Simulation summary

Crystal	Symmetry	System	measured	Method	Remark	Result
ordered Ta₀.₁₂₅Nb₀.₈₇₅N	P2/m	-	-	PBEsol	-	a 5.385 Å; b 3.086 Å; cell length c 10.27 Å; crystal density 9.318 g cm⁻³; nearest-neighbor distance averaged over all atoms 2.159 Å; β angle of the conventional unit cell 99.93 deg
ordered Ta₀.₅Nb₀.₅N	Amm2	under uniaxial strain of +1% in the [100] direction	-	r2SCAN	-	volume 11 Å³/atom
CuAu-type copper indium diselenide	-	-	CuInSe2 (I-42d): volume = 24.29 Å³/atom (diffraction)	SCAN	-	volume 24 Å³/atom
Au₄InSn	R3	-	-	PBE	-	density of electronic states g(E) within roughly 0.2 eV on either side of the Fermi level 0.317 states/eV per atom
ordered W₀.₅Mo₀.₅Se₁.₅Te₀.₅	P3m1	under uniaxial strain of -2.4% in the [0001] direction	-	WC	-	calculated lowest direct bandgap 1.268 eV
Al₂B₂N₃As	Amm2	-	-	PBEsol	-	heat of formation -0.4 eV atom⁻¹
RbZnScN₂	P4̄m2	-	-	PBE	-	bulk elastic modulus 52 GPa
MnP-type palladium monogermanide	Pnma	under uniaxial strain of -0.75% in the [001] direction	-	PBE	-	distance from germanium to the furthest atom in its first coordination sphere 2.991 Å; strain averaged over the two transverse directions 0.300 %
PbHgSSe	R3m	at 2 GPa	-	rev-vdW-DF2	-	volume 31 Å³/atom
chalcopyrite-type zinc tin phosphide	-	under biaxial strain of +1.6% in the (100) plane	-	PBEsol	-	conduction-band effective mass 0.06 m0
B₂NP	C2/m	-	-	rev-vdW-DF2	-	volume 12 Å³/atom
ordered BaZr₀.₅Ti₀.₅O₃	P4/mmm	under biaxial strain of +1% in the (110) plane	-	r2SCAN	-	strain along the (110) plane normal -0.597 %
magnesium silicon nitride	R3m	under biaxial strain of +1.5% in the (0001) plane	MgSiN2 (Pna21): smallest direct gap = 6.35 eV (film, optical transmittance)	PBE	-	calculated lowest direct bandgap 1.288 eV
Zr₃Si₃P₈	P6̄	at p = 20 GPa	-	PBEsol	-	crystal density 4.928 g cm⁻³; nearest-neighbor distance averaged over all atoms 2.285 Å; minimum first-shell coordination distance d_min of P 2.073 Å; distance from phosphorus to the furthest atom in its first coordination sphere 3.217 Å; volume change -22.09 %
rhombohedral bismuth selenide	-	under biaxial strain of +3% in the (0001) plane, other dimensions fixed	-	PBE+D3(BJ)	-	nearest-neighbor distance averaged over all atoms 2.939 Å; minimum first-shell coordination distance d_min of Bi 2.897 Å; distance from bismuth to the furthest atom in its first coordination sphere 3.109 Å
Hf₃SiO₈	P2/m	-	-	HSE06@PBE	-	calculated lowest direct bandgap 4.903 eV
RuCuAl	F-43m	-1.5% biaxial strain in the (111) plane	-	vdW-DF2	-	strain energy E_s 1.307 meV per atom; mean in-plane stress σ_∥ (positive = tensile) -1.095 GPa
YGaN₂	R3̄m	-	-	PBE	-	static relative permittivity 63
ordered Ga₀.₅Al₀.₅As	P3m1	under biaxial strain of +2% in the (0001) plane	-	PBEsol	-	lowest zone-center optical phonon frequency (negative if imaginary) 60.57 cm-1
ordered NbS₀.₇₅Te₁.₂₅	Pm	-	-	vdW-DF-cx	-	calculated band-gap energy 0.0 eV
cubic double perovskite Ba₂YBiO₆	-	fixed Ba₂YNbO₆ cell	-	GW (G0W0@PBEsol)	-	calculated lowest direct bandgap 4.143 eV
LaYSc₂O₆	Pm	at p = 3 GPa	-	PBE	-	calculated lowest direct bandgap 3.532 eV
PdSi	P213	on the lattice of NiSi	-	LDA	-	density of electronic states g(E) within roughly 0.2 eV on either side of the Fermi level 0.309 states/eV per atom
rock-salt strontium selenide	-	-	volume = 30.23 Å³/atom (diffraction)	PBEsol	-	volume 30 Å³/atom
ScGaO₃	C2/c	-	-	PBEsol	-	average Ga-site bond length (4 nearest neighbors) 1.889 Å
InGaAlN₃	P3m1	under biaxial strain of -0.75% in the (112̄0) plane	-	HSE06@PBE	-	calculated band-gap energy 2.4 eV
ReLi2Cl6	R-3	-	-	HSE06@PBE	not the ground state	calculated band-gap energy 2.7 eV
TiOCl2	P4/mmm	-	-	HSE06	-	calculated lowest direct bandgap 2.601 eV
ordered Ga₀.₅Al₀.₅Sb	P4̄m2	at p = 4 GPa	-	PBE	-	a 4.295 Å; cell length c 6.059 Å; crystal density 5.054 g cm⁻³; nearest-neighbor distance averaged over all atoms 2.628 Å
Hg2SSe	P3m1	+2.4% biaxial strain in the (0001) plane	-	LDA	-	strain energy E_s 7.576 meV per atom; mean in-plane stress σ_∥ (positive = tensile) 1.935 GPa
ordered Hf₀.₂₅Zr₀.₇₅O₂	P4̄m2	-	-	CHGNet 0.3.0 (machine-learned potential)	-	volume 12 Å³/atom
Ga₂Al₂N₃As	P3m1	under uniaxial strain of +2% in the [112̄0] direction	-	PBE	-	strain averaged over the two transverse directions -0.442 %